- rhombohedral Sn2AsTe in R-3m: DFT-HSE06 electronic density of states near the Fermi level (within about 0.2 eV) 0.481 states/eV per atom
- In in I4/mmm, -2% uniaxial strain along [001]: DFT-PBEsol electronic density of states near the Fermi level (within about 0.2 eV) 0.443 states/eV per atom, mean carrier speed at the Fermi energy 15.03 10⁵ m/s, orientationally averaged unscreened plasma frequency 10.76 eV, free-carrier plasma energy in the ab plane 10.69 eV, unscreened plasma frequency along c 10.89 eV, direction-averaged ρλ 6.841 10⁻¹⁶ Ω m² [measured: unstrained In (I4/mmm): plasma energy = 10.9 eV (unrestricted Drude plus two-Lorentz fit)]
- CaF2-type PtAl2: DFT-HSE06 electronic density of states near the Fermi level (within about 0.2 eV) 0.336 states/eV per atom, mean carrier speed at the Fermi energy 11.77 10⁵ m/s
- 3R-NbS2 in R3m, +4.5% shear deformation between [11-20] and [0001]: r²SCAN+D3(BJ) electronic density of states near the Fermi level (within about 0.2 eV) 0.922 states/eV per atom, mean carrier speed at the Fermi energy 2.200 10⁵ m/s, energy relative to the unstrained structure 1.309 meV/atom, shear stress τ 0.479 GPa
- Ti2RhPtGa2 in P-6m2: rVV10 electronic density of states near the Fermi level (within about 0.2 eV) 0.642 states/eV per atom
- trigonal Pb2GeSi in P3m1: DFT-r2SCAN electronic density of states near the Fermi level (within about 0.2 eV) 0.377 states/eV per atom
- monoclinic VMoNbS6 in Cm, biaxial ε_∥ = +2%, (001) plane: DFT (LDA) electronic density of states near the Fermi level (within about 0.2 eV) 0.486 states/eV per atom, energy relative to the unstrained structure 11.03 meV/atom, mean in-plane stress (negative in compression) 4.753 GPa
- tetragonal Ni3Al2Si in P4/mmm: DFT-PBEsol electronic density of states near the Fermi level (within about 0.2 eV) 0.336 states/eV per atom, shear modulus (VRH average) 73.47 GPa, Hill-averaged Young's modulus 194.5 GPa, C11 233.2 GPa, C12 162.2 GPa, C13 158.3 GPa
- Lu2RuP in Amm2, on the lattice of La2RuP: DFT (LDA) electronic density of states near the Fermi level (within about 0.2 eV) 0.572 states/eV per atom, mean carrier speed at the Fermi energy 3.396 10⁵ m/s
- Ba2Ni3 in P-3m1: DFT-HSE06 (remark: doubtful) electronic density of states near the Fermi level (within about 0.2 eV) 0.646 states/eV per atom
- tetragonal Mo3In in P4/mmm, using the Ta3In cell parameters: DFT-PBEsol electronic density of states near the Fermi level (within about 0.2 eV) 0.718 states/eV per atom, mean carrier speed at the Fermi energy 3.114 10⁵ m/s
- hexagonal Mg2RuSn in P6_3/mmc: rSCAN electronic density of states near the Fermi level (within about 0.2 eV) 0.566 states/eV per atom